Computed values

Q: What does HSE06 hybrid DFT give for Ba3SnS (Pnma)?
A: The calculated min. direct gap is 1.07 eV.

Task: estimate the strained cells' stresses (r2SCAN+rVV10) result for BaB2Se6 (Cmce) (temperature: 300, bands: hse06, carriers: holes, doping: 19).
Answer: longitudinal elastic modulus (AMSET input) 48 GPa

Task: estimate the r2SCAN+rVV10 result for LaTh3Te4 (P4/mmm).
Answer: calculated energy band gap 0.00 eV

Task: estimate the r2SCAN+rVV10 result for Ag2MgGeTe4 (I-4).
Answer: density 5.44 g/cm³, E_hull (compound itself excluded from the hull) 26 meV/atom and cohesive energy of the solid 3.07 eV per atom

Q: What does r2SCAN meta-GGA give for MgPtO3 (C2/m)?
A: The shear modulus G is 60 GPa and the elastic modulus is 152 GPa.

Task: estimate the r2SCAN meta-GGA result for TiSnF6 (Cc) (remark: without LO-TO splitting).
Answer: highest-frequency Γ mode without LO–TO splitting 694 cm-1

Task: estimate the r2SCAN+rVV10 result for Y4Sb3Te5 (Pmm2).
Answer: bulk modulus B_0 67 GPa

Task: estimate the r2SCAN+rVV10 result for K2GeSe2 (P21/m).
Answer: net magnetization 0.00 μB per atom

Q: What does r2SCAN meta-GGA give for BaSiBr (I-4)?
A: The bulk modulus B_0 is 9 GPa.

Task: estimate the r2SCAN meta-GGA result for NaB3Se5 (Pna21).
Answer: shear modulus G 12 GPa and elastic modulus 33 GPa

Task: estimate the r2SCAN meta-GGA result for the (010) surface plane of Cs2GeCl3F (Pnma).
Answer: surface formation energy 0.10 J/m^2

Task: estimate the r2SCAN+rVV10 result for K5InSe4 (Pbca).
Answer: heat of formation -1.24 eV per atom

Task: estimate the r2SCAN meta-GGA result for LiMnAu6 (Fm-3m).
Answer: net magnetization 0.00 μB per atom

Task: estimate the Boltzmann equation in r2SCAN result for In6IrO12 (R-3).
Answer: fractional contribution of intermode tunnelling to κ_ph at T = 300 K from the phonon Boltzmann equation in r2SCAN 13.60 % and average frequency-normalised phonon linewidth at 300 K (Boltzmann transport, r2SCAN) 3.14 %

Q: What does r2SCAN meta-GGA give for Ba4NiO5 (P4/nmm)?
A: The calculated energy band gap is 1.02 eV.

Q: What does r2SCAN meta-GGA give for Cu5Al9TiS20 (R-3m)?
A: The net magnetization is 0.00 μB per atom.

Q: What does r2SCAN+rVV10 give for Ba3O2 (P4/nmm)?
A: The calculated energy band gap is 0.00 eV.

Task: estimate the r2SCAN+rVV10 result for Sb2TeSe2 (R3m).
Answer: volume per atom 29.1 Å³ per atom
Experiment gives it a volume of 28.79 Å³/atom (diffraction).

Q: What does r2SCAN+U give for tetragonal barium molybdate?
A: The calculated min. direct gap is 4.53 eV.
As measured, it has an optical gap of 4.43 eV (at an unstated temperature, by optical absorption, on a single crystal).

Q: What does Boltzmann equation in PET-MAD, on a structure that the potential relaxed and DFT didn't give for LaSbSiO6 (P-6c2) (temperature: 300)?
A: The κ_C/(κ_P + κ_C) at 300 K (phonon BTE, ML potential) is 2.58 %, the relative contribution of four-phonon processes to the scattering of heat-carrying modes at 300 K, from the Boltzmann transport equation with a machine-learned potential is 2.7 %, the phonon MFP at 50% of cumulative κ_L at 300 K from the Boltzmann transport equation with an MLIP is 41.4 nm, the κ_L along a at 300 K (MLIP, BTE) is 11.45 W m-1 K-1, the phononic thermal conductivity κ_ph parallel to the crystallographic b axis at 300 K from the BTE with a machine learning potential (MLP) is 11.45 W m-1 K-1 and the lattice thermal conductivity along the c axis at 300 K (BTE, MLIP) is 10.87 W m-1 K-1.

Task: estimate the r2SCAN+rVV10 result for the (11-22) surface plane of BaCu2 (P6/mmm).
Answer: surface formation energy 0.79 J/m^2

Q: What does r2SCAN meta-GGA give for YNbO2(SeO3)2 (Cmce)?
A: The net magnetization is 0.00 μB per atom.

Q: What does r2SCAN meta-GGA give for NbW3 (Fm-3m)?
A: The bulk modulus B_0 is 285 GPa.

Q: What does r2SCAN meta-GGA give for the (0001) surface plane of Al3B19N16 (P-3m1)?
A: The surface formation energy is 0.06 J/m^2.

Task: estimate the r2SCAN meta-GGA result for Ga2Se5 (I4/m).
Answer: calculated E_P at the smallest direct gap 2.42 eV

Task: estimate the HSE06 hybrid DFT result for Zr7I6Br8 (R3).
Answer: calculated min. direct gap 1.15 eV

Task: estimate the r2SCAN meta-GGA result for the (21-1) surface plane of Lu2WO6 (P2/c).
Answer: surface formation energy 1.07 J/m^2

Q: What does r2SCAN+rVV10 give for LiBiSe2 (P41212)?
A: The heat of formation is -0.80 eV per atom.

Task: estimate the r2SCAN+rVV10 result for the (010) surface of CdSb2 (Pna21).
Answer: surface formation energy 0.52 J/m^2

Task: estimate the Boltzmann equation in the hybrid HSE06 result for DyAlWO6 (Pna21) (temperature: 300).
Answer: HSE06-BTE ⟨κ_l⟩ at 300 K 6.52 W m-1 K-1, κ_L along the lowest-κ direction at 300 K (HSE06, BTE) 4.95 W m-1 K-1, highest-to-lowest directional ratio of lattice thermal conductivity κ_l at 300 K obtained by solving the BTE with HSE06 1.59, HSE06-BTE average phonon linewidth normalized by frequency at 300 K 1.51 % and coherence (tunnelling) conductivity normalised to total κ_L at 300 K (HSE06 + BTE) 7.84 %

Q: What does r2SCAN meta-GGA give for actinium nitride (AcN) (P63mc)?
A: The density is 8.02 g/cm³ and the cohesive energy of the solid is 5.45 eV per atom.

Q: What does DFT (PBEsol) give for LaLu3Ti4O14 (R32)?
A: The calculated energy band gap is 3.04 eV.